Computed values

Task: estimate the B3LYP result for Cu$_{3}$As$_{2}$O$_{8}$ in P$\bar{1}$ (remark: not the ground state).
Answer: theoretical largest gap near E$_{F}$ 3.058 eV, theoretical highest occupied to lowest unoccupied eigenvalue gap 3.058 eV and largest local spin magnetic moment μ$_{spin}$ 0.754 μB

Q: What does HSE06 give for a neutral H interstitial in Ga6Al2NP7 in Pm (32-atom cell) (remark: doubtful: a hybrid seldom loses a moment, so this one has probably kept a false state from its start)?
A: The theoretical largest gap near E$_{F}$ is 1.215 eV, the theoretical highest occupied to lowest unoccupied eigenvalue gap is 0.000 eV, the total magnetic moment per cell is 0.000 μB and the largest local spin magnetic moment μ$_{spin}$ is 0.000 μB.

Q: What does HSE06 give for a neutral $\mathrm{Al_{Cd}}$ center in aluminate sodalite Cd$_{4}$Al$_{6}$O$_{12}$Te (cell size N$_{atoms}$ = 46)?
A: The theoretical largest gap near E$_{F}$ is 3.358 eV and the theoretical highest occupied to lowest unoccupied eigenvalue gap is 0.000 eV.

Q: What does r²SCAN+D3(BJ) give for a neutral Sr vacancy in SrAg2S2 in I41/amd (30-atom cell)?
A: The theoretical largest gap near E$_{F}$ is 2.287 eV and the theoretical highest occupied to lowest unoccupied eigenvalue gap is 0.000 eV.

Q: What does HSE06 give for a neutral $\mathrm{Y_{Ta}}$ center in YTaO$_{4}$ in Pmn2$_{1}$ (cell size N$_{atoms}$ = 24)?
A: The theoretical largest gap near E$_{F}$ is 2.403 eV, the theoretical highest occupied to lowest unoccupied eigenvalue gap is 1.812 eV, the total magnetic moment per cell is 2 μB and the largest local spin magnetic moment μ$_{spin}$ is 0.745 μB.
In experiments on undoped YTaO4 (phase not stated), the optical gap is 5.0 eV (luminescence excitation spectrum).

Q: What does AK13 give for AuI in Cmme?
A: The theoretical largest gap near E$_{F}$ is 1.801 eV and the theoretical highest occupied to lowest unoccupied eigenvalue gap is 1.801 eV.

Task: estimate the revPBE0 result for a $\mathrm{Mo_{Al}}$ center in chalcopyrite AgAlS$_{2}$ in I$\bar{4}$2d (1 out of 10).
Answer: theoretical largest gap near E$_{F}$ 2.415 eV, theoretical highest occupied to lowest unoccupied eigenvalue gap 2.415 eV, total magnetic moment per cell 1 μB and largest local spin magnetic moment μ$_{spin}$ 0.680 μB
Experiment gives undoped AgAlS2 (chalcopyrite, I-42d) a band gap of 3.13 eV.

Q: What does HISS give for In2Ga2BAs5 in Cm?
A: The theoretical largest gap near E$_{F}$ is 1.088 eV and the theoretical highest occupied to lowest unoccupied eigenvalue gap is 1.088 eV.

Task: estimate the HSE06 result for a $\mathrm{Y_{Ag}}$ center in tetragonal AgInS$_{2}$ (1 out of 8).
Answer: theoretical largest gap near E$_{F}$ 1.267 eV and theoretical highest occupied to lowest unoccupied eigenvalue gap 0.000 eV
Experimentally, undoped AgInS2 (chalcopyrite, I-42d) has a band gap of 1.87 eV (300 K).

Q: What does HSE06+D3(BJ) give for SiSe2 in P21/c?
A: The theoretical largest gap near E$_{F}$ is 3.189 eV and the theoretical highest occupied to lowest unoccupied eigenvalue gap is 3.189 eV.
Measurements on SiSe2 (phase not stated) find a band gap of 2.4 eV.

Q: What does HSE06+D3(BJ) give for a neutral $\mathrm{Se_{Pt}}$ center (next to 6 Se) in SnPt$_{2}$SSe$_{5}$ in P3m1 (cell size N$_{atoms}$ = 36)?
A: The theoretical largest gap near E$_{F}$ is 0.511 eV and the theoretical highest occupied to lowest unoccupied eigenvalue gap is 0.511 eV.

Q: What does DD-RSH-CAM give for a $\mathrm{Au_{Ge}}$ center in alpha-PbO2-type GeO$_{2}$ (1 out of 16)?
A: The theoretical largest gap near E$_{F}$ is 3.786 eV, the theoretical highest occupied to lowest unoccupied eigenvalue gap is 3.786 eV, the total magnetic moment per cell is 1 μB and the largest local spin magnetic moment μ$_{spin}$ is 0.447 μB.
Experiment gives undoped GeO2 (rutile, P42/mnm) a band gap of 4.68 eV.

Task: estimate the HSE06 result for monoclinic WO3 in P21/c.
Answer: theoretical largest gap near E$_{F}$ 3.078 eV and theoretical highest occupied to lowest unoccupied eigenvalue gap 3.078 eV
As measured, WO3 (P21/c) has a band gap of 2.62 eV.

Task: estimate the DD-RSH-CAM result for a neutral $\mathrm{v_{O}}$ center in Mg$_{2}$SiO$_{4}$ in I$\bar{4}$2d (cell size N$_{atoms}$ = 56).
Answer: theoretical largest gap near E$_{F}$ 6.196 eV and theoretical highest occupied to lowest unoccupied eigenvalue gap 6.196 eV
When undoped Mg2SiO4 (Pnma) is measured, the optical gap is 8.4 eV (optical absorption and reflectivity).

Task: estimate the HSE06 result for a $\mathrm{Ga_{Al}}$ center (site 2 of 2) in BaAl$_{4}$O$_{7}$ in Pmn2$_{1}$ (6.25% Ga doping).
Answer: theoretical largest gap near E$_{F}$ 5.917 eV and theoretical highest occupied to lowest unoccupied eigenvalue gap 5.917 eV

Q: What does rVV10 give for a neutral $\mathrm{Va_{V}}$ center in NiV$_{2}$F$_{12}$ in P$\bar{1}$ (cell size N$_{atoms}$ = 45) (remark: doubtful)?
A: The theoretical largest gap near E$_{F}$ is 0.412 eV.

Task: estimate the revPBE0 result for a neutral $\mathrm{v_{N}}$ center (site 2 of 8) in ordered Sc$_{0.125}$Ga$_{0.125}$Al$_{0.75}$N in Pm (cell size N$_{atoms}$ = 32) (remark: doubtful: the run may have ended in a false, metastable or unconverged electronic or spin state).
Answer: theoretical largest gap near E$_{F}$ 1.593 eV, theoretical highest occupied to lowest unoccupied eigenvalue gap 0.000 eV, total magnetic moment per cell 0.500 μB and largest local spin magnetic moment μ$_{spin}$ 0.116 μB

Q: What does HSE06 give for P substituting for Se (site 1 of 2) in Ba2SiSSe3 in P21/m (16.7% P)?
A: The theoretical largest gap near E$_{F}$ is 1.809 eV, the theoretical highest occupied to lowest unoccupied eigenvalue gap is 0.992 eV, the total magnetic moment per cell is 1 μB and the largest local spin magnetic moment μ$_{spin}$ is 0.405 μB.

Task: estimate the LDA result for a $\mathrm{Te_{Ga}}$ center in InGaO$_{3}$ II (25% Te doping).
Answer: theoretical largest gap near E$_{F}$ 1.076 eV and theoretical highest occupied to lowest unoccupied eigenvalue gap 0.000 eV
Measurements on undoped InGaO3 (β-Ga2O3 type, C2/m) find a band gap of 3.3 eV (approximate).

Q: What does DD-r²SCANH give for As substituting for S (site 1 of 6) in Hf2S3Se in P3m1 (4.17% As)?
A: The theoretical largest gap near E$_{F}$ is 1.124 eV and the theoretical highest occupied to lowest unoccupied eigenvalue gap is 0.000 eV.

Q: What does r2SCAN give for a neutral $\mathrm{v_{O}}$ center (next to 2 Ca, 2 Mg and 2 Zn) in CaMg$_{6}$ZnO$_{8}$ in P4/mmm (cell size N$_{atoms}$ = 32)?
A: The theoretical largest gap near E$_{F}$ is 1.516 eV and the theoretical highest occupied to lowest unoccupied eigenvalue gap is 1.169 eV.

Q: What does LDA give for SrTa2O6 in P4/mmm?
A: The theoretical largest gap near E$_{F}$ is 2.092 eV and the theoretical highest occupied to lowest unoccupied eigenvalue gap is 2.092 eV.
As measured, SrTa2O6 (Pnma) has a band gap of 4.4 eV (powder, diffuse-reflection absorption spectroscopy).

Q: What does HSE06 give for In2GaAl3Sb6 in P2?
A: The theoretical largest gap near E$_{F}$ is 1.198 eV and the theoretical highest occupied to lowest unoccupied eigenvalue gap is 1.198 eV.

Task: estimate the HSE06 result for I substituting for S (next to 2 Sn and 1 Zr) in ZrSn3S4Se4 in C2/m (1 in 8).
Answer: theoretical largest gap near E$_{F}$ 0.738 eV and theoretical highest occupied to lowest unoccupied eigenvalue gap 0.000 eV

Q: What does PBEsol give for a neutral N vacancy in Ca2NBr in R-3m (28-atom cell) (remark: doubtful)?
A: The theoretical largest gap near E$_{F}$ is 0.899 eV.

Q: What does r2SCAN give for a $\mathrm{Sr_{Y}}$ center in YCuSe$_{2}$ in P2$_{1}$/c (1 out of 8)?
A: The theoretical largest gap near E$_{F}$ is 1.273 eV and the theoretical highest occupied to lowest unoccupied eigenvalue gap is 0.000 eV.

Q: What does HSE06 give for a $\mathrm{Mn_{Si}}$ center in Si$_{2}$N$_{2}$O in Cmc2$_{1}$ (1 out of 16)?
A: The theoretical largest gap near E$_{F}$ is 2.312 eV, the theoretical highest occupied to lowest unoccupied eigenvalue gap is 2.312 eV, the total magnetic moment per cell is 3 μB and the largest local spin magnetic moment μ$_{spin}$ is 2.590 μB.

Task: estimate the HISS result for a $\mathrm{N_{O}}$ center in CdCoC$_{2}$O$_{6}$ in R$\bar{3}$ (1 out of 24) (remark: doubtful).
Answer: theoretical largest gap near E$_{F}$ 3.916 eV

Q: What does PBEsol give for a $\mathrm{Ir_{W}}$ center in wolframite-type MgWO$_{4}$ (1 out of 8) (remark: doubtful)?
A: The theoretical largest gap near E$_{F}$ is 1.296 eV.
As measured, undoped MgWO4 (wolframite, P2/c) has a band gap of 4.06 eV (direct, optical absorption).

Q: What does LDA give for a $\mathrm{Te_{P}}$ center in ordered MgSnP$_{0.5}$As$_{1.5}$ in C2 (1 out of 4)?
A: The theoretical largest gap near E$_{F}$ is 0.480 eV and the theoretical highest occupied to lowest unoccupied eigenvalue gap is 0.000 eV.

Task: estimate the HSE06 result for Zn$_{3}$Se$_{2}$Te in P3m1.
Answer: theoretical largest gap near E$_{F}$ 1.388 eV and theoretical highest occupied to lowest unoccupied eigenvalue gap 1.388 eV

Task: estimate the HSE06 result for a $\mathrm{Pb_{Tl}}$ center (site 1 of 2) in NaTl$_{2}$BiI$_{6}$ in R3 (25% Pb doping).
Answer: theoretical largest gap near E$_{F}$ 1.596 eV, theoretical highest occupied to lowest unoccupied eigenvalue gap 1.068 eV, total magnetic moment per cell 1 μB and largest local spin magnetic moment μ$_{spin}$ 0.405 μB